[DFT-HSE06] GaIn2Sb3 in Cmcm: computed E_gap = 0.0 eV
[LDA (VWN)] Hf4SSe6Te in P3m1: computed E_gap = 0.0 eV
[DFT-HSE06] AlB3N4 in P-6m2: computed E_gap = 4.3 eV
[r2SCAN+D3(BJ)-ATM] SnZnSe2 in P4mm, at 2 gigapascals: computed E_gap = 0.0 eV
[GW (G0W0 from PBE)] LaYO3 in P3m1, -3.6% (11-20) biaxial strain: computed E_gap = 5.4 eV
[PBE+D3] GeSiO4 in Cmmm, +1.6% uniaxial strain along [100]: computed E_gap = 2.5 eV
[HSE06@PBE] SrSnS2 in P21/c, in the unit cell of BaSnS2: computed E_gap = 1.8 eV
[r2SCAN0] InScO3 in P63/mmc: computed E_gap = 5.1 eV
[HSE06@PBE] orthorhombic LiMgN: computed E_gap = 3.5 eV [experiment: LiMgN (alloy, Fm-3m): band gap 3.2 eV (photoacoustic spectroscopy)]
[DFT (LDA)] NbWMo2S8 in P3m1, +2.25% (0001) biaxial strain: computed E_gap = 0.0 eV
[rev-vdW-DF2] BiVO4 in P-4m2, at 20 gigapascals: computed E_gap = 0.0 eV
[PBE0@PBE] Ca3ZnO4 in Pmm2: computed E_gap = 4.1 eV
[DFT-PBEsol] tetragonal PbTiO3 (remark: doubtful: it relaxed to a cell whose proportions differ from the given one's by over 8%): computed E_gap = 1.7 eV
[PW91] W3Mo5 in P2/m: computed E_gap = 0.0 eV
[DFT-r2SCAN] ZrPt2NiSi4 in Pm, +2.4% strain along [001], no Poisson relaxation: computed E_gap = 0.0 eV
[DFT-HSE06] Y2CdS4 thiospinel: computed E_gap = 2.1 eV
[PW91] ScAlO3 in Pm-3m: computed E_gap = 1.4 eV
[B3LYP] SiGe in P21/m, +2.4% biaxial strain in (001), no Poisson relaxation: computed E_gap = 1.5 eV [experiment: Si0.5Ge0.5 (alloy, amorphous): optical gap 1.43 eV (film, hydrogenated a-Si,Ge:H, about 50 at.% Ge, magnetron sputtered, Tauc plot)]
[DFT-PBEsol] SrPbHf2O6 in P4/mmm: computed E_gap = 3.2 eV
[GW (G0W0 from PBE)] BaPbS2 in R-3m: computed E_gap = 2.5 eV
[HSE06@PBE] Ga2Al2SbAs3 in Fmm2, at 2 GPa: computed E_gap = 1.3 eV
[HSE06@PBE] AlBN2 in P3m1, at 20 gigapascals: computed E_gap = 5.2 eV
[rev-vdW-DF2] Ca2LaCP in P4mm, +1.5% biaxial strain in (001), no Poisson relaxation: computed E_gap = 0.0 eV
[WC] CdS in P-6m2: computed E_gap = 0.0 eV [experiment: CdS (hexagonal (greenockite)): band gap 2.42 eV (direct)]